First-principles data

MACE-MPA-0+D3(BJ) (machine-learned potential) predicts that YTaO4 (C2/m) (remark: without LO-TO splitting) has a highest zone-center phonon of 821 cm-1. Experiment gives YTaO4 (C2/c) a highest zone-centre phonon of 825 cm⁻¹ (powder, Raman at room temperature).